Computed values

formula	space group	case	method	remark	result	observed
Se4V3	#176	-	DFT (PBEsol)	-	bulk elastic modulus 83 GPa	-
CsCuTe3Th	#63	-	the study of doping limits (r2SCAN, against HSE06's band edges)	-	E_F − E_V at the p-type doping limit -0.15 eV; n-type pinning energy below the CBM 0.29 eV	-
NPS13Ti6	#146	-	HSE06+D3	-	volumetric mass density 3.09 g cm⁻³; E_compound − E_competing phases 121 meV atom⁻¹	-
Cu3Ir2O24Pt3Ru4	#3	-	r2SCAN meta-GGA	-	ΔH_f -0.83 eV/atom	-
ordered Cd0.5Zn0.5SiP2	#82	-	HSE06 hybrid DFT	-	calculated E_g (direct) 2.12 eV; calculated E_g^SOC 2.11 eV; volumetric mass density 3.69 g cm⁻³; E_compound − E_competing phases 11 meV atom⁻¹	-
V4CoNi3Cu4	P4mm	-	r2SCAN meta-GGA	-	net magnetization 0.00 μ_B/atom	-
AlCu3Ho3Si2	#38	(102)-oriented surface	r2SCAN meta-GGA	-	surface energy σ 1.53 J m⁻²	-
AlFe2Ni3	#12	-	r2SCAN meta-GGA	-	net magnetization 1.17 μ_B/atom	-
Ca4Li4S5Si2	#164	-	HSE06 hybrid DFT	-	calculated bandgap energy 1.03 eV	-
AlLaLi2O4	#152	-	an estimate of Ce³⁺'s light (PBEsol ΔSCF and a learned potential's force constants, scaled to measurement)	-	estimated photon energy of 5d → 4f emission from trivalent cerium 2.68 eV	-
CaHg22Mg8RuSe32	#111	-	r2SCAN+rVV10	the magnetic order is undecided	largest local moment 1.27 μ_B; μ_0M_s 0.00 T; energy of the lowest non-ferromagnetic order relative to the ferromagnetic state -2 meV per magnetic atom	-
SrCa14Eu(O2)16	Cm	-	r2SCAN meta-GGA	-	volumetric mass density 3.71 g cm⁻³; E_compound − E_competing phases 113 meV atom⁻¹; E_coh per atom 4.66 eV/atom	-
GaIn2N3	#8	-	G₀W₀@r2SCAN (with r2SCAN's spin-orbit coupling added)	-	calculated E_g^dir (G0W0+SOC) 1.22 eV; calculated difference between the direct and fundamental band gaps (G0W0+SOC) 0.00 eV	-
NaBiSe2	R-3m	-	DD-r2SCANH with spin-orbit coupling	-	minimum direct energy gap less the fundamental gap with the dielectric-dependent hybrid DD-r²SCANH 0.07 eV	-
ZnAl2SiN4	Pnma	-	r2SCAN meta-GGA	-	volume per atom 10.5 A^3/atom	-
ordered Rb0.25K0.25Li0.5MnAs	#51	-	r2SCAN meta-GGA	-	volumetric mass density 4.14 g cm⁻³; E_compound − E_competing phases 6 meV atom⁻¹; E_coh per atom 3.12 eV/atom	-
Cu2RbSe4Ta	#119	-	HSE06 hybrid DFT	-	calculated E_g (direct) 2.83 eV	-
Bi4Ca3Cr2O19	#148	-	HSE06 hybrid DFT	-	calculated E_g (direct) 2.84 eV; calculated E_g^SOC 2.86 eV	-
ordered Cd0.75Zn0.25O	#31	-	HSE06 hybrid DFT	-	calculated bandgap energy 1.30 eV	Cd0.75Zn0.25O (alloy, Fm-3m): optical gap 2.8 eV
ScSeS	P-1	-	r2SCAN meta-GGA	without LO-TO splitting	highest-frequency Γ mode without LO–TO splitting 302 cm-1	-
ordered MgSn0.5Si0.5N2	#121	-	r2SCAN meta-GGA	-	volume per atom 12.1 A^3/atom	-
Al2As5Ga4Sb	#156	(11-20)-oriented surface	r2SCAN+rVV10	-	surface energy σ 0.73 J m⁻²	-
Cs5F9O6Ti4	#194	-	HSE06 hybrid DFT	-	calculated E_g (direct) 4.45 eV; calculated E_g^SOC 4.35 eV; volumetric mass density 4.83 g cm⁻³; E_compound − E_competing phases 87 meV atom⁻¹	-
OSe2Y2	#62	-	r2SCAN meta-GGA	-	net magnetization 0.00 μ_B/atom	-
Tl3InTiGeO10	Pmc21	-	HSE06 hybrid DFT	-	calculated bandgap energy 2.10 eV	-
Ni7Pd3	#12	(11-2)-oriented surface	RPBE	on (11−2), next to Ni	RPBE energy barrier for dissociative chemisorption of CO2(g) 0.92 eV; E_TS for CO2 dissociation in RPBE 0.92 eV	-
AgAl3P2S2	#26	-	r2SCAN meta-GGA	-	ΔH_f -0.81 eV/atom	-
Sr3MgZnAs2Se2	R3m	-	r2SCAN+rVV10	-	volume per atom 26.4 A^3/atom	-
IrSiTi6	#200	-	a learned potential, on slabs that it relaxed and DFT didn't	-	area-weighted surface energy of the Wulff shape (MLIP-relaxed slabs, no DFT relaxation) 2.31 J m⁻²; area fraction of the dominant facet family in the Wulff shape (MLIP-relaxed slabs, no DFT relaxation) 51 %; Wulff shape flatness (MLIP-relaxed slabs, no DFT relaxation) 1; equilibrium morphology elongation (slabs optimised with an ML potential, not with DFT) 1; sphericity of the equilibrium crystal shape from slabs relaxed with a machine-learning potential rather than DFT 0.98	-
BBe2GeN5Si	#5	(112)-oriented surface	r2SCAN meta-GGA	may be polar	surface energy σ 2.52 J m⁻²	-
HN2Zr4	#12	(100)-oriented surface	r2SCAN meta-GGA	-	surface energy σ 1.99 J m⁻²	-
Li3MoO4	#121	(100)-oriented surface	r2SCAN+U	-	surface energy σ 0.81 J m⁻²	-